Calculated properties

Compound; Symmetry; System; Method; Remark; Total magnetic moment per atom [μ_B/atom]; measured
BaFeO3; P63/mmc; +6.75% shear strain between [1-100] and [11-20]; DFT-r2SCAN; -; 0.40; unstrained BaFeO3 (cubic perovskite, Pm-3m): saturation moment per atom 0.7 μB (powder, in a saturating field, magnetisation)
MnP-type iron(III) phosphide; -; -3% equibiaxial strain in (010); r2SCAN+rVV10; -; 0.00; -
Co2La3Ni11Si2; #65; -; DFT-PBE; -; 0.10; -
AlCoLa2O6; #123; P = 4 GPa; DFT-PBE; -; 0.00; -
FeMnNi3Pd3; #47; -; r2SCAN+rVV10; -; 1.30; -
VO2 (vanadium(IV) oxide); #62; -; DFT-PBEsol; -; 0.33; -
Al3Mn2Y; #191; -; DFT-PBEsol; -; 0.84; -
MoNbO8V2; #47; -; DFT-r2SCAN; -; 0.35; -
Ag3CrF12Y2; #143; -; PBE+U; -; 0.17; -
Ni (nickel); -; -; DFT-PBE; -; 0.63; saturation moment per atom 0.606 μB (at absolute zero)
NiSnI6; R3; -; r2SCAN0; -; 0.25; -
GeNi4O8Ti; #216; +2.25% equibiaxial strain in (111); HSE03; -; 0.57; -
F5Fe4S3; #63; -; DFT-r2SCAN; not the ground state; 1.25; -
BaO6Ru2Sr; #44; -; PW91; -; 0.36; -
Bi2FeAlO6; C2/m; -; DFT-HSE06; doubtful; 0.19; -
FeAl; Pm-3m; +2% biaxial strain in the (001) plane, other dimensions held; DFT-PBE; -; 0.38; -
Br2CuFV; #10; -; DFT (LDA); -; 0.60; -
C6Os2Rb; #227; in the unit cell of RbOs2O6; DFT-PBEsol; -; 0.00; -
NbO8V3; #65; +4.5% [001]/[100] shear strain; SCAN; -; 0.33; -
GeMnNiV; #216; P = 16 GPa; DFT-PBE; -; 0.44; -
AsCoCr; #129; +4.5% equibiaxial strain in (001); DFT-PBEsol; -; 0.73; -
VPtS4; P2/m; at 1 GPa; PBE+D3(BJ); -; 0.18; -
Mg3Tm; #221; -; DFT-PBEsol; -; 0.32; -
Ca2Mn3O8; C2/m; -; WC; -; 0.69; -
HO2V; #63; -; DFT-r2SCAN; -; 0.50; -
NiS (nickel sulphide); #194; in the unit cell of CuS; DFT-PBEsol; -; 0.13; -
Co4Ti3Al; Im-3m; -; DFT (LDA); -; 0.13; -
Al2CoIr; #123; -; DFT-PBE; -; 0.07; -
FeMnPdPt; #25; -; DFT-r2SCAN; not the ground state; 1.98; -
O4TiV; #119; relaxed from I-4m2; DFT-PBE; -; 0.17; -
CaCu5-type LaNi5; P6/mmm; at 16 GPa; DFT-PBEsol; doubtful; 0.16; -
L12 InNi3; -; -; rSCAN; -; 0.22; -